When cubic strontium hafnium oxide is calculated with r2SCAN meta-GGA, the ρ is 7.537 g/cm3, the ⟨dNN⟩ is 2.223 Å, the a-axis length is 4.106 Å and the shortest Hf–X distance (X any atom) is 2.053 Å. As measured, SrHfO3 (Pm-3m) has a = 4.08 Å (E2_1 (perovskite type)). As measured, SrHfO3 (orthorhombic perovskite, Pnma) has a density of 7.6 g/cm³.
We ran DFT-LDA on rock salt lithium bromide in Fm-3m and found that its CBM effective mass is 0.34 m₀.
When tetragonal copper zinc tin selenide in I-42m (P = 6 GPa) is calculated with DFT (PBEsol), the lowest ω_opt(Γ) (< 0 if imaginary) is 41.38 1/cm.
We ran r2SCAN meta-GGA on VTiCN in R3m (+1.2% uniaxial strain along [0001]) and found that its average strain perpendicular to the loading direction is -0.247 %.
When Ga2AlAs3 in P3m1 (-1% uniaxial strain along [11-20]) is calculated with MACE-MPA-0 (machine-learned potential), the strain-induced change in total energy is 0.700 meV atom⁻¹ and the σ (uniaxial, tension positive) is -0.954 GPa.
We ran DFT (PBEsol) on monoclinic AsGa4PSb2 in Cm ((001) biaxial strain, ε = +1.6%) and found that its first-shell As bond distance (max.) is 2.495 Å and its ε⊥ (normal to the (001) plane) is -1.175 %.
When W4S5Se3 in Pm (Pm order with 45% unlike pairs) is calculated with SCAN (remark: doubtful: it includes the strain energy of another functional's geometry), the energy measured from that of the Pm ordering with an unlike-pair fraction of 35% is -5.768 meV atom⁻¹.
When hexagonal BGa2N4Sc in P-6m2 is calculated with DFT (PBEsol), the mean density of states in a window of roughly ±0.2 eV centred on EF is 0.199 states/eV per atom.
When CoAuIn2 in Cmmm (+2% biaxial strain in the (100) plane) is calculated with DFT (PBE), the first-shell Au bond distance (max.) is 2.906 Å and the ε⊥ (normal to the (100) plane) is -1.418 %.
When Li2ZnVF7 in Imma is calculated with PBE+U, the heat of formation is -3.0 eV per atom.
We ran WC on trigonal Ge11Pb5 in P3m1 and found that its calculated bandgap is 0.0 eV.
We ran HSE06@PBE on monoclinic CdSSeZn in Cm ((010) biaxial strain, ε = +1.5%) and found that its calculated min. direct gap is 1.728 eV. When Cd0.5Zn0.5S0.5Se0.5 (wurtzite, P63mc) is measured, the band gap is 2.43 eV (film, 300 K, optical transmission).
When rhombohedral ordered Cd0.6Zn0.4Se in R3m ((11-20) biaxial strain, ε = +1.5%) is calculated with SevenNet-0 (machine-learned potential), the volume per atom is 28 Å^3/atom.
When rhombohedral Ge2PbSn in R3m is calculated with r2SCAN meta-GGA (remark: doubtful: it includes the strain energy of another functional's geometry), the heat of formation is 0.1 eV per atom.
When β-quartz silicon(IV) oxide is calculated with PBE+D3, the calculated min. direct gap is 6.027 eV. When SiO2 (P42/mnm) is measured, the optical gap is 8.75 eV (single crystal, 290 K, optical absorption threshold).
When a two-dimensional (2D) nanosheet of HfSTe (biaxial strain ε∥ = +0.5%) is calculated with DFT-LDA, the workfunction is 5.0 eV.
When Fe8CuNi3 in P-3m1 (at 4 GPa) is calculated with EAM (force field), the volume per atom is 11 Å^3/atom.
When orthorhombic bismuth thiobromide in Pnma (in the unit cell of BiSCl) is calculated with PBE+D3(BJ), the ⟨dNN⟩ is 2.778 Å and the average distance from the Br site to its 2 nearest neighbors is 3.062 Å.
When cubic potassium hexachloroniobate(V) in F-43m ((001) biaxial strain, ε = +2.4%) is calculated with DFT-LDA, the strain-induced change in total energy is 1.389 meV atom⁻¹ and the mean in-plane normal stress in the tension-positive convention is 0.294 GPa.
When tetragonal CoMoNiSi6 in I4mm (P = 6 GPa) is calculated with optB88-vdW, the mean density of states in a window of roughly ±0.2 eV centred on EF is 0.309 states/eV per atom.
When orthorhombic CrO3Zr in Pnma is calculated with DFT-LDA (remark: not the ground state), the calculated bandgap is 0.0 eV.
We ran BLYP on tetragonal Ba2O6SnTi in P4/mmm (in the unit cell of Pb2SnTiO6) and found that its calculated min. direct gap is 2.692 eV.
We ran TPSS on orthorhombic ditantalum pentoxide in Cmmm (remark: doubtful: it includes the strain energy of another functional's geometry) and found that its energy difference ΔE with respect to the Pmmn phase is 0.55 meV atom⁻¹.
When cubic Ca2InNd in Fm-3m is calculated with MACE-MPA-0 (machine-learned potential), the second-order elastic constant C11 is 23.82 GPa, the second-order elastic constant C12 is 28.74 GPa and the second-order elastic constant C44 is 19.13 GPa.
We ran DFT (PBE) on trigonal La2O9Ti3Y in P-3m1 (P = 8 GPa) and found that its mean density of states in a window of roughly ±0.4 eV centred on EF is 0.397 states/eV per atom.
We ran PBE+U on orthorhombic BO4SrV in Ccc2 and found that its largest atomic spin magnetic moment is 1.910 μ_B.
We ran DFT (PBEsol) on alpha-O5SV (ferromagnetic) and found that its a-axis length is 6.250 Å, its c is 4.037 Å, its ρ is 3.433 g/cm3 and its ⟨dNN⟩ is 1.516 Å. When O5SV (α, P4/n) is measured, a = 6.261, c = 4.101 Å (powder) and the density is 3.36 g/cm³ (powder, X-ray density).
We ran RPBE on Sn3Zn2CdS3Se3 in P31m and found that its calculated min. direct gap is 1.083 eV.
When rhombohedral lithium metaarsenite in R-3m (in the unit cell of LiSbO2) is calculated with HSE06@PBE, the calculated bandgap is 1.5 eV.
We ran AM05 on Al4P3As in P-4m2 and found that its bulk modulus B is 80 GPa.
We ran DFT (PBEsol) on wurtzite aluminum monophosphide ((0001) plane strained biaxially by +2%, remaining dimensions unchanged) and found that its lowest ω_opt(Γ) (< 0 if imaginary) is 103.9 1/cm and its ⟨ε∞⟩ is 8.470. Measurements on unstrained AlP (sphalerite, F-43m) find an electronic permittivity of 7.5 (derived from refractive index measurements).
We ran SevenNet-l3i5 (machine-learned potential) on Gd2AuSn4 in P-4m2 (+2.4% uniaxial strain along [100], other dimensions held) and found that its strain-induced change in total energy is 3.721 meV atom⁻¹ and its σ (uniaxial, tension positive) is 1.806 GPa.